formula & symmetry & system & theory & remark & result & lab value \\
\hline
Hf3Pd2Al3 & P-62m & -2% uniaxial strain along [1-100] & DFT-PBEsol & - & volume 17.9 Å³/atom & - \\
LuGa2Al4P7 & Imm2 & at 0.5 GPa & vdW-DF & - & computed smallest direct gap 1.435 eV & - \\
La2DyAg & I4/mmm & - & PET-OMat-S (machine-learned potential) & - & lowest optical phonon at the zone centre (negative if imaginary) 53.58 cm⁻¹ & - \\
HfNbMn₂ & #123 & - & PBEsol+SOC & - & net moment 0.09 μB/atom & - \\
Pt₂Li & #227 & - & DFT-PBEsol & - & volume 16.6 Å³/atom & volume 18.29 Å³/atom (diffraction) \\
RuCo₂NiSi₂ & #156 & - & DFT-PBEsol & - & bulk modulus 251 GPa & - \\
NaCl-type NpP & - & - & DFT-r2SCAN & - & energy of formation -1.42 eV/atom & - \\
SrLaVO₄ & #107 & - & DFT-HSE06 & doubtful: it includes the strain energy of another functional's geometry & energy of formation -3.12 eV/atom & - \\
Rb₂TeCl₄Br₂ & #139 & - & DFT-r2SCAN & - & energy of formation -1.42 eV/atom & - \\
TiNbV2N4 & P4/mmm & +1% biaxial strain in the (110) plane & DFT-r2SCAN & - & lattice constant a 3.001 Å; lattice constant c 8.533 Å; density 6.453 g/cm³; mean distance to the nearest neighbour 2.095 Å; shortest distance from Ti to its first shell of neighbours 2.093 Å; longest distance from Ti to its first shell of neighbours 2.139 Å & - \\
HfNiGa₂ & #63 & - & DFT-HSE06 & - & density of states within about 0.2 eV of the Fermi level 0.320 states/eV per atom & - \\
Mg2RhIn & Cmcm & +1.2% shear strain between [001] and [010] & DFT (LDA) & - & density of states within about 0.2 eV of the Fermi level 0.438 states/eV per atom & - \\